Calculated properties

Q: What does r2SCAN+rVV10 give for V₆O₁₃ (space group C2/m) (-1.5% biaxial strain in the (001) plane)?
A: The near-Fermi-level density of states (DOS, window half-width ≈ 0.4 eV) is 0.220 states/eV per atom, the spin polarization ratio near the Fermi energy is 96.19 % and the largest local magnetic moment (spin contribution) is 0.770 μ_B.

Q: What does WC give for RuCo₂NiSi₈ (space group R3m)?
A: The near-Fermi-level density of states (DOS, window half-width ≈ 0.4 eV) is 0.323 states/eV per atom.

Q: What does DFT (PBE) give for Ba₂LaCu₃O₆ (space group P4/mmm) (remark: doubtful)?
A: The near-Fermi-level density of states (DOS, window half-width ≈ 0.4 eV) is 0.274 states/eV per atom.

Task: estimate the DFT (PBE) result for PdCrO₂ (space group C2/m) (+3% biaxial strain in the (001) plane).
Answer: near-Fermi-level density of states (DOS, window half-width ≈ 0.4 eV) 0.310 states/eV per atom, largest local magnetic moment (spin contribution) 2.692 μ_B, E_strained − E_unstrained 14.24 meV/atom and mean biaxial stress (tension positive) 6.681 GPa
When PdCrO2 (R-3m) is measured, the ordered moment is 2.2 μB (for Cr, at 2 K, by neutron diffraction, on a single crystal).

Q: What does DFT (PBEsol) give for Si6C5Ge (space group Cm)?
A: The near-Fermi-level density of states (DOS, window half-width ≈ 0.4 eV) is 0.103 states/eV per atom.

Task: estimate the r2SCAN meta-GGA result for HfZrTi₂Si₈ (space group Amm2) (+2% biaxial strain in the (001) plane).
Answer: near-Fermi-level density of states (DOS, window half-width ≈ 0.4 eV) 0.266 states/eV per atom, E_strained − E_unstrained 11.82 meV/atom and mean biaxial stress (tension positive) 6.031 GPa

Q: What does DFT (PBE) give for Ni9Al2Ge (space group P-3m1) (remark: doubtful)?
A: The near-Fermi-level density of states (DOS, window half-width ≈ 0.4 eV) is 0.787 states/eV per atom and the spin polarization ratio near the Fermi energy is -20.44 %.

Q: What does LDA (VWN) give for Ir5B4 (space group P63/mmc)?
A: The near-Fermi-level density of states (DOS, window half-width ≈ 0.4 eV) is 0.398 states/eV per atom.

Task: estimate the r2SCAN meta-GGA result for Mo3ReS8 (space group Imm2) (+1.5% uniaxial strain along [100]) (remark: doubtful).
Answer: near-Fermi-level density of states (DOS, window half-width ≈ 0.4 eV) 0.243 states/eV per atom

Q: What does r2SCAN meta-GGA give for Cu2TaCo3 (space group Cm)?
A: The near-Fermi-level density of states (DOS, window half-width ≈ 0.4 eV) is 0.779 states/eV per atom, the spin polarization ratio near the Fermi energy is -29.15 % and the largest local magnetic moment (spin contribution) is 1.627 μ_B.

Q: What does DFT (PBEsol) give for ZrNbGe₂ (space group Immm)?
A: The near-Fermi-level density of states (DOS, window half-width ≈ 0.4 eV) is 0.470 states/eV per atom.

Task: estimate the DFT (PBE) result for Ti₇TaSiC₃ (space group Cm).
Answer: near-Fermi-level density of states (DOS, window half-width ≈ 0.4 eV) 0.701 states/eV per atom